{"compound": "SnGaC₂", "space_group": "R3̄m", "system": "under 7.5 GPa", "method": "r²SCAN", "density of states within about 0.2 eV of the Fermi energy [states/eV per atom]": 0.417, "mean Fermi velocity ⟨v_F⟩ [10⁵ m/s]": 6.574}
{"compound": "rocksalt CrN", "space_group": "Fm3̄m", "method": "BLYP", "remark": "not the ground state", "density of states within about 0.2 eV of the Fermi energy [states/eV per atom]": 1.013, "mean Fermi velocity ⟨v_F⟩ [10⁵ m/s]": 2.103, "spin polarization around the Fermi energy [%]": 74.20, "largest atomic spin magnetic moment [μB]": 2.300, "lab value": "ordered moment = 2.4 μB (for Cr, in the orthorhombic phase below the Néel point, by neutron diffraction)"}
{"compound": "PdNi3Ge2Si2", "space_group": "Pm", "method": "RPBE", "density of states within about 0.2 eV of the Fermi energy [states/eV per atom]": 0.339}
{"compound": "Ge₃SiC₂", "space_group": "P3m1", "system": "under 8 GPa", "method": "GFN1-xTB (tight binding)", "density of states within about 0.2 eV of the Fermi energy [states/eV per atom]": 0.494}
{"compound": "CoNiAl", "space_group": "I4mm", "method": "PBEsol", "density of states within about 0.2 eV of the Fermi energy [states/eV per atom]": 1.358, "mean Fermi velocity ⟨v_F⟩ [10⁵ m/s]": 1.893, "spin polarization around the Fermi energy [%]": -54.81, "largest atomic spin magnetic moment [μB]": 0.613}
{"compound": "SbAlP2", "space_group": "R3m", "method": "PBE", "remark": "doubtful", "density of states within about 0.2 eV of the Fermi energy [states/eV per atom]": 0.095}
{"compound": "PbZnS₂", "space_group": "P4/nmm", "system": "under 2 GPa", "method": "r²SCAN+rVV10", "density of states within about 0.2 eV of the Fermi energy [states/eV per atom]": 0.179}
{"compound": "CaTaFe4", "space_group": "F-43m", "system": "+1% biaxial strain in the (001) plane", "method": "PBEsol", "density of states within about 0.2 eV of the Fermi energy [states/eV per atom]": 0.756, "spin polarization around the Fermi energy [%]": 15.86, "largest atomic spin magnetic moment [μB]": 1.722, "strain energy [meV/atom]": 1.547, "mean biaxial stress (tension positive) [GPa]": 1.935}